RPA@PBEsol//rev-vdW-DF2 run on C54 titanium disilicide (remark: not checked against measurements) finished: formation energy = -0.50 eV per atom [lab value: formation enthalpy -170 kJ/mol (give or take 0.029, by high-temperature calorimetry)]
PBEsol ΔSCF on r2SCAN+rVV10 geometries run on bare GaAs(110), surface As atom (bonded to 3 Ga, and to Si of the adsorbate; 0.2 Å below the adsorbate-free surface's top heavy atom) beside the adsorbed product of the step SiMe3(NMe2) → SiMe3* + NMe2*, coverage 0.74 per nm² (remark: its lab check passed, but had no case like this; the product may have lower forms) finished: As 3d5/2 chemical shift referenced to the substrate's own As 3d5/2 line = 0.18 eV
HSE06 (partly with r2SCAN force constants) + T-matrix and Boltzmann transport run on diamond (carbon), Nb at a substitutional site, defect charge +1, Nb in a relaxed off-site position, scattering by free carriers excluded, 1e20 defects per cm³ (remark: the same calculation in r2SCAN missed its lab check on dopants that give free carriers; from a small supercell, whose images affect the defect strongly) finished: mode-averaged phonon scattering rate at 4 THz due solely to defect-induced mass disorder = 2.8 ns⁻¹, mode-averaged phonon scattering rate at 6 THz due solely to defect-induced mass disorder = 31 ns⁻¹, mode-averaged phonon scattering rate at 8 THz due solely to defect-induced mass disorder = 450 ns⁻¹, mode-averaged phonon scattering rate at 12 THz due solely to defect-induced mass disorder = 160 ns⁻¹, mode-averaged phonon scattering rate at 16 THz due solely to defect-induced mass disorder = 68 ns⁻¹, mode-averaged phonon scattering rate at 24 THz due solely to defect-induced mass disorder = 75 ns⁻¹
r2SCAN+rVV10 run on antiparallel bilayer SnS₂ halfway between the AbC AcB and AbC BaC stackings, stacking written from the bottom layer up, anion sites capitalized, field-effect doping with two symmetric gates, 300 K electronic temperature, no relaxation upon doping (remark: not checked against measurements) finished: electronic free energy relative to AbC AcB stacking with 3×10¹³ holes per cm² = 16.27 meV per unit cell, electronic free energy relative to AbC AcB stacking with 1×10¹³ holes per cm² = 16.45 meV per unit cell, electronic free energy relative to AbC AcB stacking with 0.3×10¹³ holes per cm² = 16.43 meV per unit cell, electronic free energy relative to AbC AcB stacking with no carriers = 16.41 meV per unit cell, electronic free energy relative to AbC AcB stacking with 0.3×10¹³ electrons per cm² = 16.19 meV per unit cell, electronic free energy relative to AbC AcB stacking with 1×10¹³ electrons per cm² = 15.76 meV per unit cell
GGA-PBEsol run on monoclinic HfO₂ of space group P21/c doped with V at a 12.5% cation-site fraction and N at a 6.25% anion-site fraction, stress-free, Hf₂₈V₄O₆₀N₄ SQS supercell, one configuration (remark: not checked against measurements) finished: theoretical band gap (counting any defect levels) = 1.91 eV
HSE06-D3(BJ)//r2SCAN+rVV10 run on (001) surface of CuCl₂, reaction Cu* + 2 Cl* + HBr(g) → Cu vacancy + CuClBr(g) + HCl(g) at a top Cu atom (originally bonded to 4 Cl), 1.67 nm² surface cell (remark: r2SCAN+rVV10 missed its lab check on which materials etch; a lower magnetic state may exist; its electronic state is in doubt) finished: net reaction energy per atom removed = 3.49 eV
scalar-relativistic ωB97M-V run on Ti + Au system (two neutral atoms in free space), zero of energy at infinitely separated atoms, lowest electronic state obtained (remark: not checked against measurements) finished: interaction energy at a separation of 1.3 Å = 39.95 eV, interaction energy at a separation of 1.4 Å = 25.54 eV, interaction energy at a separation of 1.5 Å = 16.19 eV, interaction energy at a separation of 1.6 Å = 9.997 eV, interaction energy at a separation of 1.8 Å = 3.207 eV, interaction energy at a separation of 2 Å = -0.049 eV
ωB97M-V/SMD//B3LYP-D4 run on Si–Ge bond oxidation by aqueous H₂O₂/HF in the Si(GeH₃)(OH)₂-GeH₃ cluster model of SiGe, +3 explicit H2O, [preassociated etchant] = 1 M, stepwise oxidation (remark: this method missed its lab check) finished: reactant-complex free energy at 25 °C, referenced to the free reactants = 13.2 kJ/mol, ΔG_TS1 vs. isolated reactants (Si–O bond making plus 3 H transfers, T = 25 °C) = 79.9 kJ/mol, G(adduct intermediate) − G(separated reactants) at 25 °C = 50.3 kJ/mol, ΔG‡ of TS2 measured from the separated reactants at 25 °C (Ge–O formation with Si–Ge and O–O scission and H transfer) = 92.1 kJ/mol, product-complex free energy at 25 °C, referenced to the free reactants = -461.2 kJ/mol
transition-state theory on optB88-vdW//r2SCAN+rVV10 run on pristine Mo(110), tetrakis(dimethylamido)molybdenum adsorbed on a full inhibitor layer of acetic acid (bound by AcOH → C2H3O* + O* + ½ H2; 3.9 per nm²), less one molecule per cell,, at a gas pressure of 10 Pa, in a 1.54 nm² simulation cell (remark: not checked against measurements; each molecule is taken to wait as the bound ion; its electronic state is in doubt; the adsorbed precursor is ionized, so this holds only at about one per cell; with estimated vibrations) finished: log10 of the fractional coverage of physisorbed or chemisorbed intact molecules in equilibrium with the gas at 250 °C, not counting reactions = 0.0
HSE06 + Boltzmann transport with a constant mean free path run on ReCoB in Pnma, r²SCAN geometry, b < a < c setting (remark: not checked against measurements) finished: orbital contribution to the transverse MR ratio (3-axis avg., B·λ = 100 T·nm) = 1.3 %, orbital contribution to the transverse MR ratio (3-axis avg., B·λ = 1000 T·nm) = 39 %, orbital LMR at B × MFP = 100 T nm (mean of three axes) = 0.53 %, orbital LMR at B × MFP = 1000 T nm (mean of three axes) = 9.0 %
HISS run on 4H-silicon carbide in P6₃mc, substitutional Ca on the Si site, k configuration on the Si sublattice, M(q = -1) = 1 μ_B, M(q = -2) = 0 μ_B (remark: such barriers missed their lab check, and real ones can be far lower) finished: classical electron trapping barrier from configuration-coordinate potential energy curves, defect charge -1 before capture = 0.85 eV, non-radiative electron-capture barrier by Marcus theory, starting from charge state -1 = 0.81 eV, hole capture barrier from Marcus theory (initial charge state -2) = 0.88 eV
DD-r2SCAN + one-dimensional multiphonon theory with HSE06 coupling run on monoclinic HfO2 in P21/c, interstitial Ir, net spin 1 μB at charge +4 and 0 μB at charge +3 (remark: an unsure charge correction; the host also self-traps holes; the repulsion is overstated; such values missed their lab check badly, and real capture can be far faster) finished: direct MPE hole capture cross section at 300 K (initial charge +3) = 2.8e-22 cm²
r2SCAN on r2SCAN+rVV10 geometries run on gaseous trifluoroacetylacetone (enol) (Htfac), C atom (bonded to 3 F and C), gas phase, single molecule finished: Bader effective charge of carbon in the ground state = 1.85 e, Q_Bader of C (final state, incl. core-hole charge) = 0.91 e
optB88-vdW//rev-vdW-DF2 run on CCHCO adsorbed on Co(0001) (remark: the same calculation in rev-vdW-DF2 missed its lab check) finished: formation energy w.r.t. CH₄(g) + H₂O(g) + H₂(g) = 4.12 eV
binary-encounter-Bethe (BEB) theory on Hartree-Fock orbitals with an ωB97M-V threshold run on gaseous Al(CH2tBu)Cl2, name: dichloro(neopentyl)aluminium (remark: not checked against measurements) finished: kiz (Maxwellian, Te = 2 eV) = 3e-16 m³/s, kiz (Maxwellian, Te = 3 eV) = 3.1e-15 m³/s, kiz (Maxwellian, Te = 5 eV) = 2.4e-14 m³/s, kiz (Maxwellian, Te = 10 eV) = 1.4e-13 m³/s
LDA run on periodic stack of TiO₂ and SiO₂ (001) layers sharing one rutile lattice, cation planes per layer: 7/1, stress-free, SG C2/m, axes: ideal rutile with a ≤ b, single domain, const. strain, T = 0 K (remark: the same calculation in r2SCAN+rVV10 missed its lab check; undoped rutile TiO2 comes out much too soft) finished: smallest principal component of the static permittivity tensor = 96.4, middle eigenvalue of ε_static = 97.3, largest principal static dielectric constant = 143
ωB97M-V/C-PCM//B3LYP-D4 run on aqueous cleavage of the Hf-N bond of Hf(NH2)3-NHHf(NH2)3 (a cluster model of a nitrogen-rich nitride of Hf) by OH⁻, hydrolysis reaction, 3 additional explicit waters, etchant concentration 1 mol/L (remark: this method missed its lab check; includes the metal's uptake of water; the metal may hold too few waters; forms with a further bridge, which can be much lower, were left out) finished: reactant-complex free energy at 25 °C, referenced to the free reactants = -254.3 kJ/mol, relative Gibbs free energy of the Hf–N cleavage TS at 25 °C (separated reactants = 0) = -200.5 kJ/mol, product-complex free energy at 25 °C, referenced to the free reactants = -283.6 kJ/mol
r²SCAN run on amorphous Ga-Zn mixed oxide with a molar Ga-to-Zn ratio of 5:1, O atom (bonded to 2 Ga and 1 Zn; 3.19 Å from the defect) at an O vacancy holding one H (charge -1; as H on metal; the missing O was bonded to 2 Ga and 1 Zn; nearest metals Ga at 1.2 Å, Ga at 1.8 Å, Zn at 2.5 Å, Ga at 3.3 Å and Ga at 3.3 Å) (remark: not checked against measurements; a learned potential made the glass; metals trap two of the electrons, and in HSE06 such forms are almost never as stable as charge +1; without the cell's charged background, about 0.2 eV higher per unit of positive charge; with the core hole its sign may differ) finished: O 1s BE shift (initial state only) vs. mean O BE of the defect-free film = -0.74 eV, initial-state O 1s core-level binding energy shift relative to the same atom in the defect-free structure = -0.29 eV
HSE06 on r2SCAN geometries run on amorphous In-Zn mixed oxide with a molar In-to-Zn ratio of 1:1, O atom (neighbours Zn at 1.92 Å (which has 4 O), Zn at 1.95 Å (4 O), Zn at 1.97 Å (3 O), In at 2.28 Å (6 O); 3.37 Å from the defect) at an O vacancy (charge +1; the missing O was bonded to 1 In and 2 Zn; nearest metals Zn at 1.7 Å, Zn at 2.0 Å, In at 2.4 Å, In at 3.4 Å and Zn at 3.6 Å) (remark: a learned potential made the glass; the structure isn't a minimum in HSE06; it may ionize in a larger cell; this form is never the stable one in HSE06) finished: l = 0 component of the spin population in the atom's PAW augmentation sphere = 0.005 electrons, np↑ − np↓ within the atomic PAW sphere = 0.045 electrons
rev-vdW-DF2 run on single adsorbed manganese atom on bare (0001)-oriented theta-TaN terminated by its tantalum plane (remark: the same calculation in r2SCAN+rVV10 missed its lab check on metal adatoms) finished: ΔE_ads from the free atom (negative = exothermic) = -3.366 eV
HSE06 on r2SCAN+rVV10 geometries run on planar-constrained hexagonal h-ZnO with 33.3% of the cations replaced by Mg, epitaxially strained to the (0001) plane of the wurtzite phase at -1% biaxial strain, single Zn₃₂Mg₁₆O₄₈ SQS (remark: this method missed its lab check) finished: theoretical band gap (counting any defect levels) = 3.77 eV
r2SCAN+rVV10 run on amorphous SiO₂ with a surface OH concentration of 4.1 per nm², reaction O-H* + O-Hf(C5H5)(NMe2)2* → (O)2Hf(C5H5)(NMe2)* + HNMe2 (later ligand exchange; following O-H* + HfCp(NMe2)3 → O-Hf(C5H5)(NMe2)2* + HNMe2; the grafted Hf is bonded to one O of the surface), 1.45 nm² surface cell (remark: one patch of a glass that a learned potential made) finished: ΔZPE‡ = -0.10 eV, zero-point vibrational energy (ZPVE) correction to the reaction energy for forming the separated products = -0.02 eV
HSE06 on r2SCAN geometries run on amorphous indium gallium zinc oxide with an atomic ratio of In:Ga:Zn = 10:1:1, O atom (of a hydroxyl; neighbours Ga at 2.00 Å (which has 6 O), In at 2.17 Å (4 O); H at 0.970 Å; 0.97 Å from the defect) at interstitial H (charge -1; as a hydroxyl; nearest metals In at 2.6 Å, Ga at 2.6 Å, Ga at 2.8 Å, In at 2.8 Å and In at 3.1 Å) (remark: such values missed their lab check; a learned potential made the glass; it may ionize in a larger cell; metals trap two of the electrons, and in HSE06 such forms are almost never as stable as charge +1; includes a lasting rearrangement of the glass; the sign means little, as η is near 1) finished: ¹⁷O C_Q = -7.07 MHz, asymmetry ηQ of the quadrupole coupling tensor = 0.90
r2SCAN on r2SCAN+rVV10 geometries run on clean Si(100)-p(2×2) surface with asymmetric dimers, C atom (in C3H9Si; bonded to 3 H and Si; one of 3 alike) of the adsorbed product of the step SiMe3Cl → SiMe3* + Cl*, areal coverage of 0.85 per square nanometer (remark: the product may have lower forms) finished: Bader effective charge of carbon in the ground state = -0.75 e, Q_Bader of C (final state, incl. core-hole charge) = -1.40 e, adsorbate Bader electron gain in the core-hole state (overstates charge transfer) = 0.58, max–min spread in initial-state C 1s chemical shifts among like atoms = 0.14 eV
RPBE ΔSCF on r2SCAN+rVV10 geometries run on bare Rh(111) surface, surface Rh atom (bonded to 9 Rh; level with the surface's top heavy atom; one of 16 alike) finished: Rh 3d5/2 BE (vs. EF, one-point calibration to experiment) = 306.78 eV, Rh 3d5/2 chemical shift referenced to the substrate's own Rh 3d5/2 line = -0.44 eV
CCSD(T)//ωB97X-D3(BJ) run on the gas-phase dissociative ionization e⁻ + GeFI2 → GeI2 + F⁺ + 2 e⁻ (remark: not checked against measurements) finished: 0 K thermochemical threshold energy = 20.77 eV
r2SCAN + Boltzmann transport with electron-phonon scattering run on D022 NbPd₃ (remark: this method missed its lab check on Hall coefficients for a constant mean free path) finished: weak-field ordinary Hall coefficient at 295 K with the magnetic field along the a axis = 4.42 ×10⁻¹⁰ m³/C, 295 K low-field ordinary Hall coefficient (B along c, electrons negative, holes positive) = 4.66 ×10⁻¹⁰ m³/C, directional mean of the ordinary Hall coefficient for ωcτ ≪ 1 at 295 K (RH < 0 for electrons) = 4.50 ×10⁻¹⁰ m³/C, phonon-limited Hall mobility at 295 K from direction-averaged transport coefficients = 34 cm2/V·s
LDA run on bilayer of α-In2Se3-type Ga2S3 (fourfold side down) in AbBcA BcCaB stacking, stacking order: bottom → top, anions: uppercase (remark: not checked against measurements) finished: valence band edge referenced to the upper vacuum level = -6.925 eV, EC − E_vac,top = -6.645 eV
PBE0-D3(BJ)//ωB97X-D3(BJ) run on gas-phase dissociative electron attachment e⁻ + GeMe2(tBu) → GeMe(tBu) + CH3⁻ (remark: not checked against measurements) finished: 0 K thermochemical threshold energy = 2.26 eV
PBE0-D3(BJ) on r2SCAN+rVV10 geometries run on vitreous ZrO₂, one N2 molecule, lowest-energy interstitial site of one cell, centre 2.21 Å from the nearest pristine host atom, shortest contact with the host N···O 2.24 Å (remark: not checked against measurements; a learned potential made the glass; for the intact gas, which may also react with the glass) finished: incorporation energy E_inc (free-gas reference, negative means bound) = 1.15 eV
HISS + transition-state theory with a kT/h prefactor run on a regular In-O bond near the interface of amorphous Al2O3 on amorphous In3GaZn2O8, 1.7 Å into the amorphous In3GaZn2O8 from interface 1, total charge 0, reaction: among the atoms of In-O + HF, a step that breaks In-O, Zn-O, O-Al and O-H and forms Ga-F, In-O, In-O and O-H (remark: one path at one site in one model; a more direct path may be much lower; not checked against measurements) finished: log10 of the ZPE-corrected forward rate constant in s⁻¹ at 125 °C = 6.2, log10 of the ZPE-corrected forward rate constant in s⁻¹ at 400 °C = 9.2, log10 kr (s⁻¹, ZPE-corrected, T = 125 °C) = -6.3, log10 kr (s⁻¹, ZPE-corrected, T = 400 °C) = 1.8
HSE06 + Boltzmann transport with a constant mean free path run on LuCu₂Si₂ in I4/mmm, r2SCAN-relaxed structure (remark: the same calculation in r2SCAN missed its lab check) finished: weak-field ordinary Hall coefficient at 295 K with the magnetic field along the a axis = 2.40 ×10⁻¹⁰ m³/C, 295 K low-field ordinary Hall coefficient (B along c, electrons negative, holes positive) = 0.804 ×10⁻¹⁰ m³/C, directional mean of the ordinary Hall coefficient for ωcτ ≪ 1 at 295 K (RH < 0 for electrons) = 1.87 ×10⁻¹⁰ m³/C